{"formula": "triclinic Cr7LuBa8F40", "sg": "No. 1", "xc": "r²SCAN+U", "enthalpy of formation [eV per atom]": -3.69}
{"formula": "triclinic Zr8HgY7N16", "sg": "No. 2", "xc": "DFT (PBEsol)", "enthalpy of formation [eV per atom]": -1.73}
{"formula": "kesterite-type CZTS", "experiment": "formation enthalpy -467.6 kJ/mol", "xc": "HSE06+D3", "enthalpy of formation [eV per atom]": -0.58}
{"formula": "Zr5Fe4As4", "sg": "R3m", "xc": "DFT (r2SCAN)", "enthalpy of formation [eV per atom]": -0.45}
{"formula": "HfIr2", "sg": "Cmmm", "xc": "DFT (r2SCAN)", "enthalpy of formation [eV per atom]": -0.92}
{"formula": "orthorhombic Th2HTe3", "sg": "No. 72", "xc": "DFT (r2SCAN)", "enthalpy of formation [eV per atom]": -1.11}
{"formula": "tetragonal AgMn6GeN2", "sg": "No. 123", "xc": "DFT (r2SCAN)", "enthalpy of formation [eV per atom]": -0.36}
{"formula": "AlSbO3", "sg": "R3m", "xc": "r²SCAN+rVV10", "enthalpy of formation [eV per atom]": -2.31}
{"formula": "cubic Hf3As4", "sg": "No. 220", "xc": "r²SCAN+rVV10", "enthalpy of formation [eV per atom]": -0.93}
{"formula": "α-AlLiSi2O6", "experiment": "formation enthalpy -730.1 kcal/mol, or -3.166 eV/atom (α spodumene, 298 K)", "xc": "DFT (r2SCAN)", "enthalpy of formation [eV per atom]": -3.03}
{"formula": "rhombohedral LuKSe2", "sg": "No. 166", "xc": "DFT (r2SCAN)", "enthalpy of formation [eV per atom]": -1.99}
{"formula": "tetragonal Ga7Sr2Ge", "sg": "No. 99", "xc": "r²SCAN+rVV10", "enthalpy of formation [eV per atom]": -0.46}